First-principles data

| formula | symmetry | case | theory | remark | result | measured |
|---|---|---|---|---|---|---|
| MgInAlO<sub>4</sub> | R3m | - | MACE-MPA-0 (machine-learned potential) | - | lowest Γ-point phonon frequency excluding acoustic modes (imaginary reported as negative) 118.9 cm^-1 | - |
| Se | P3<sub>1</sub>21 | biaxial ε<sub>∥</sub> = +3%, (0001) plane | r2SCAN+D3(BJ) | - | strain energy per atom 1.255 meV per atom; average of the two in-plane principal stresses (tension taken as positive) 0.527 GPa | - |
| TiWN<sub>2</sub> | R-3m | - | MACE-MPA-0 (machine-learned potential) | - | enthalpy of formation -0.9 eV per atom | - |
| Y<sub>2</sub>In<sub>2</sub>AlN<sub>5</sub> | R-3m | biaxial ε<sub>∥</sub> = +3%, (0001) plane | PBEsol | - | CBM effective mass 0.16 m_0 | - |
| BeGeP2 | I-42d | +1.5% uniaxial strain along [001] | HSE06@PBE | - | theoretical lowest direct bandgap 1.964 eV | - |
| YSeH | P-6m2 | -1.2% uniaxial strain parallel to [11-20] | LDA | - | strain energy per atom 1.285 meV per atom; uniaxial tensile stress (negative in compression) -2.148 GPa | - |
| WPCl | - | isolated sheet, +2% in-plane biaxial strain | rSCAN | doubtful | ionization potential (IP) 6.4 eV | - |
| Th<sub>3</sub>B<sub>2</sub>C<sub>3</sub> | P2/m | +1% uniaxial strain parallel to [001] | PBEsol | - | volume per atom 16 A^3/atom | - |
| SnSi<sub>3</sub>CGe<sub>3</sub> | Pmm2 | biaxial ε<sub>∥</sub> = -1.2%, (001) plane | LDA | - | density of states within about 0.2 eV of the Fermi energy 0.131 states/eV per atom | - |
| hcp Pt | P63/mmc | +4.5% biaxial strain in the (0001) plane | PBE | doubtful | density of states within about 0.2 eV of the Fermi energy 2.380 states/eV per atom | - |
| alpha′-Ag<sub>3</sub>In | Pm-3m | under 15 GPa pressure | PBEsol | - | volume per atom 16 A^3/atom | Ag3In (Pm-3m) at ambient pressure: volume = 17.79 Å³/atom (diffraction) |
| cubic BAs | - | - | GW (G0W0@PBE) | - | theoretical VBM–CBM gap 1.9 eV | band gap = 1.82 eV (cubic (zinc blende), single crystal, 300 K, UV-visible absorption) |
| BaSrRu2O6 | Amm2 | - | PBE | - | volume per atom 13 A^3/atom | - |
| B<sub>3</sub>Al<sub>2</sub>Sb<sub>5</sub> | I-4m2 | biaxial ε<sub>∥</sub> = +0.5%, (001) plane | CHGNet 0.3.0 (machine-learned potential) | doubtful: it relaxed to a cell whose proportions differ from the given one's by over 8% | strain energy per atom 0.144 meV per atom; average of the two in-plane principal stresses (tension taken as positive) 0.228 GPa | - |
| delafossite LaCuO<sub>2</sub> | - | - | LAK | doubtful: it includes the strain energy of another functional's geometry | enthalpy of formation -2.7 eV per atom | - |
| Mn<sub>3</sub>Co<sub>3</sub>Pt<sub>2</sub> | P4mm | biaxial ε<sub>∥</sub> = +1%, (001) plane | PBE | not the ground state | spin polarization P close to the Fermi level -38.53 %; maximum atom-resolved spin moment 3.498 Bohr magnetons; average of the two in-plane principal stresses (tension taken as positive) 1.363 GPa | - |
| Ta<sub>2</sub>VC<sub>3</sub> | I4/mmm | biaxial ε<sub>∥</sub> = -0.75%, (001) plane | r2SCAN | - | theoretical VBM–CBM gap 0.0 eV | - |
| NaCl-type CuO | - | - | PBEsol | without LO-TO splitting | maximum zone-center phonon frequency (no LO-TO splitting) 378 cm^-1 | CuO (monoclinic tenorite, C2/c): highest zone-centre phonon = 633.5 cm⁻¹ (powder, in situ Raman) |
| Ir<sub>2</sub>Hg<sub>2</sub>O<sub>7</sub> | Fd-3m | - | MACE-MPA-0 (machine-learned potential) | - | lowest Γ-point phonon frequency excluding acoustic modes (imaginary reported as negative) 70.12 cm^-1 | - |
| BiSbS<sub>3</sub> | R3m | - | HSE06@PBE | - | theoretical lowest direct bandgap 0.814 eV | - |
| NiPtS<sub>2</sub> | P-3m1 | - | PBEsol | - | ρ<sub>calc</sub> 9.125 g/cm³; mean nearest-neighbor separation 2.415 Å; cell length a 3.553 Å; c-axis length 5.290 Å; mean distance d<sub>avg</sub> of the 8 nearest atoms from the Ni site 2.452 Å | - |
| ordered Sc<sub>0.4</sub>In<sub>0.2</sub>Al<sub>0.4</sub>N | I4/mmm | +2% uniaxial strain parallel to [001] | optB88-vdW | - | theoretical VBM–CBM gap 0.8 eV | - |
| SrCu<sub>2</sub>O<sub>2</sub> | I4<sub>1</sub>/amd | - | MACE-MPA-0 (machine-learned potential) | - | enthalpy of formation -1.5 eV per atom | - |
| α-Sn | - | - | GFN1-xTB (tight binding) | - | empirically estimated Vickers hardness 2.578 GPa; isotropic aggregate V<sub>P</sub> 3.775 km s⁻¹; v<sub>t</sub> (polycrystal) 1.727 km s⁻¹; Debye characteristic temperature from elastic data 178.1 K | Debye temperature = 210 K (gray); Sn (I41/amd): transverse speed of sound = 1.67 km/s (293 K, isotropic solid); Sn (bct, I41/amd): Vickers hardness = 5 kgf/mm², or 0.049 GPa (annealed); Sn (phase not stated): longitudinal speed of sound = 3.32 km/s (plate (bulk) velocity) |
| Mn3Co2IrGe6 | Cmmm | - | optB88-vdW | - | magnetic moment per atom 0.4 μ_B/atom | - |
| Be2HgZn3S6 | P3m1 | - | MACE-MPA-0+D3(BJ) (machine-learned potential) | - | volume per atom 19 A^3/atom | - |
| V<sub>2</sub>N | R-3m | - | PBEsol | - | theoretical VBM–CBM gap 0.0 eV | - |
| InP<sub>2</sub>N<sub>3</sub> | Cm | - | LAK | - | volume per atom 15 A^3/atom | - |
| ordered CdSe<sub>0.5</sub>Te<sub>0.5</sub> | R-3m | - | PBEsol | - | volume per atom 25 A^3/atom | - |
| GeSb2S4 | R3m | - | r2SCAN+rVV10 | - | volume per atom 23 A^3/atom | - |
| Ba<sub>2</sub>TiPbO<sub>6</sub> | Amm2 | biaxial ε<sub>∥</sub> = +3%, (001) plane | SevenNet-0 (machine-learned potential) | - | strain energy per atom 17.02 meV per atom; average of the two in-plane principal stresses (tension taken as positive) 5.631 GPa | - |
| RuAl<sub>2</sub> | I4/mmm | - | PBE | - | elastic modulus C<sub>44</sub> 162.4 GPa; ν (Hill average) 0.207; isotropic aggregate V<sub>P</sub> 7.312 km s⁻¹; v<sub>t</sub> (polycrystal) 4.442 km s⁻¹; Debye characteristic temperature from elastic data 605.4 K | RuAl2 (orthorhombic TiSi2 type, Fddd): Debye temperature = 520 K (ceramic, from elastic constants, ultrasonic pulse echo) |